Computed values

Formula; Space group; Case; experimental value; Functional; Remark; Computed E_gap [eV]
ordered Cd₀.₅Zn₀.₅Te; No. 156; -; -; optB88-vdW; -; 0.51
Cu3Au-type Cu₃Pt; -; -; band gap = 0 eV (ordered L1_2, metallic, no gap); DFT-PBEsol; -; 0.00
ordered Mg₀.₅Hg₁.₅GeSe₄; No. 5; -; -; HSE06@PBE; -; 1.24
anatase TiO2; I41/amd; +3% biaxial strain in the (001) plane, other dimensions held; unstrained TiO2 (anatase, I41/amd): band gap = 3.2 eV (bulk value); r²SCAN0; -; 4.52
InGaN2; P3m1; +1.5% biaxial strain in the (11-20) plane; In0.5Ga0.5N (alloy, wurtzite, P63mc): band gap = 1.75 eV (film, 295 K, optical absorption); revPBE+D3(BJ); doubtful: the gap is so narrow that the bands may be crossed or inverted; 0.08
wurtzite indium nitride; -; -; band gap = 0.7 eV (wurtzite, 298 K, approximate); HSEsol; -; 0.68
ordered Sr₀.₅Ca₀.₅TiO₃; No. 123; -; -; DFT-HSE06; -; 3.28
ordered AlP₀.₇₅As₀.₂₅; No. 8; at the lattice parameters of Ga₄P₃As; -; DFT-PBE; -; 1.50
zirconia; No. 29; -; ZrO2 (phase not stated): band gap = 5.8 eV (gate oxide); DFT-r2SCAN; -; 4.35
PbSe₂Zn; -; nanosheet; -; PBE0@PBE; -; 2.51
B₂MnP₂Rh; No. 6; -; -; DFT-PBEsol; -; 0.00
ordered Ta₀.₅Nb₁.₅Se₃; No. 6; biaxially strained by +1% in the (001) plane; -; DFT-PBE; -; 0.00
cubic boron nitride; -; -; band gap = 6.4 eV (zincblende, 300 K, indirect); rSCAN; -; 5.00
Sn2GeSi; P-4m2; +1% uniaxial strain along [110], other dimensions held; -; DFT-PBEsol; -; 0.00
SnZrSe2Te2; -; sheet; -; DFT-PBEsol; -; 0.00
ordered Ge₀.₅Si₀.₅O₂; No. 13; -; -; HSE06@PBE; -; 4.73